LDA run on Br3Rh (space group C2/m, No. 12), at 4 GPa finished: cell volume per atom = 22 Å³/atom
PBEsol run on CuSbSn (space group Pmn2_1, No. 31) finished: cell volume per atom = 22 Å³/atom
r²SCAN+D3(BJ)-ATM run on Mo2S5Te3Ti2 (space group P3m1, No. 156), +0.75% uniaxial strain along [1-100] finished: cell volume per atom = 22 Å³/atom
r2SCAN run on Cu2GaInS4 (space group I-4, No. 82) finished: cell volume per atom = 20 Å³/atom
r²SCAN+rVV10 run on HfPtSe6Sn (space group R3, No. 146) finished: cell volume per atom = 25 Å³/atom
PBEsol run on K2NaTlI4 (space group P2/m) finished: cell volume per atom = 40 Å³/atom
PET-MAD-S 1.6 (machine-learned potential) run on BaCuSe3Y (space group Cmcm, No. 63), -2% biaxial strain in the (001) plane finished: cell volume per atom = 25 Å³/atom
TPSS run on Mo2N (space group R-3m) finished: cell volume per atom = 12 Å³/atom; vs expt.: Mo2N (I41/amd): volume 11.76 Å³/atom (diffraction)
r2SCAN run on Ag2CuMg (space group I4/mmm, No. 139), -2.4% biaxial strain in the (110) plane finished: cell volume per atom = 16 Å³/atom
HSE06 run on ordered Mg0.25Hg0.75O (space group P-43m, No. 215) finished: cell volume per atom = 16 Å³/atom
LDA run on Mn3Ni (space group Pm-3m, No. 221) (remark: doubtful) finished: cell volume per atom = 10 Å³/atom
BLYP run on Hg3SeTe2 (space group I-4m2, No. 119), -2.25% uniaxial strain along [100] finished: cell volume per atom = 38 Å³/atom